DFT results

rock-salt titanium nitride (Fm-3m), under +3.6% shear between [110] and [001] | GFN1-xTB (tight binding) | lowest zone-center optical phonon frequency (negative if imaginary) 287.4 cm-1
GeS (germanium monosulfide), two-dimensional (2D) nanosheet, under an in-plane biaxial strain of +1% | DFT-PBE | average nearest-neighbor distance 2.420 Å | distance between the outermost atomic planes 2.556 Å | minimum first-shell coordination distance d_min of S 2.420 Å | longest S bond length in the first coordination shell 2.479 Å
hexagonal Co5Cu3 (P-6m2) | EAM (force field) | elastic stiffness coefficient c44 47.17 GPa | VRH Poisson's ratio 0.334 | longitudinal wave speed cL in a polycrystal 5.126 km/s | polycrystalline transverse sound velocity 2.560 km/s | θD^el 379.5 K
α-gallium nitride, ε_biax = -1.2% in the (11-20) plane | DFT-PBE | cell length a 3.196 Å | unit-cell edge length c 5.181 Å | theoretical density 6.008 g/cm3 | average nearest-neighbor distance 1.954 Å | minimum first-shell coordination distance d_min of Ga 1.954 Å | longest Ga bond length in the first coordination shell 1.961 Å [lab value: unstrained GaN (P63mc): a = 3.189, c = 5.185 Å (300 K); unstrained GaN (wurtzite, P63mc): density = 6.15 g/cm³ (300 K)]
tetragonal LaCu2Ge2 (I4/mmm) | PET-OMat-S (machine-learned potential) | volume per atom 18.3 Å³/atom
orthorhombic WMoN2 (Imm2) | DFT-PBE | cell length a 2.871 Å | lattice parameter b 5.749 Å | unit-cell edge length c 4.972 Å | theoretical density 12.46 g/cm3 | average nearest-neighbor distance 2.172 Å | minimum first-shell coordination distance d_min of W 2.174 Å
Hf2SSe3, two-dimensional (2D) nanosheet, under an in-plane biaxial strain of +1.5% | HSE06@PBE | ionization potential 6.31 eV
hexagonal CoSe (cobalt(II) selenide) (P63/mmc), same cell size and shape as TiSe | DFT-PBE | magnetization M 0.52 μ_B/atom
trigonal BiScO3 (bismuth scandate) (P3m1) | revPBE (remark: doubtful: it includes the strain energy of another functional's geometry) | formation energy -2.00 eV per atom
TaCo2Al (P4/mmm) | PW91 | formation energy -0.36 eV per atom
Ag2Cr2MnO7 (P-421m) | PBE+U | largest local magnetic moment (spin contribution) 4.500 μB
Lu2TaNbO8 (P2), +1.2% biaxial strain in the (010) plane | DFT-PBE | longest Nb bond length in the first coordination shell 1.989 Å | strain component in the direction normal to (010) -1.780 %
orthorhombic Ta2ReMoP4 (Pmm2) | PET-OMAD-S (machine-learned potential) (remark: without LO-TO splitting) | maximum zone-center phonon frequency (no LO-TO splitting) 425 cm-1
rock-salt holmium arsenide | DFT-PBE | magnetization M 1.92 μ_B/atom
cubic Ca3BiCl3 (Pm-3m) | DFT-PBEsol | calculated band gap 1.65 eV
WO3 (P4/nmm), -0.8% biaxial strain in the (001) plane | DFT (LDA) | cell length a 5.263 Å | unit-cell edge length c 3.901 Å | theoretical density 7.125 g/cm3 | average nearest-neighbor distance 1.820 Å | minimum first-shell coordination distance d_min of W 1.762 Å | longest W bond length in the first coordination shell 2.140 Å [lab value: unstrained WO3 (P21/c): density = 7.27 g/cm³ (X-ray density); unstrained WO3 (α (tetragonal), P4/nmm): a = 5.25, c = 3.915 Å (phase stable 720 to 900 C)]
Hf2ZrGeO8 (Pmm2) | GW (G0W0 from PBE) | calculated band gap 2.36 eV
tetragonal HfZrO4 (HZO) (I41/a) | r²SCAN+SOC | volume per atom 11.2 Å³/atom
rhombohedral Zn4S2SeTe (R3m) | Stillinger-Weber (force field) | volume per atom 22.9 Å³/atom
fluorite-type ScH2 (Fm-3m) | DFT-r2SCAN | volume per atom 9.0 Å³/atom [lab value: volume = 9.12 Å³/atom (diffraction)]
Nb2MoVO8 (Pm) | DFT-PBEsol | magnetization M 0.14 μ_B/atom
rhombohedral HfNb3N4 (R-3m) | PET-MAD-S 1.6 (machine-learned potential) (remark: without LO-TO splitting) | maximum zone-center phonon frequency (no LO-TO splitting) 507 cm-1
orthorhombic Y2Sc2InGa2N7 (Imm2), ε_biax = +1% in the (010) plane | DFT-PBEsol | electron effective mass 0.35 m0
Cd2InAl3O8 (Cm) | AM05 | calculated minimum direct band gap 1.275 eV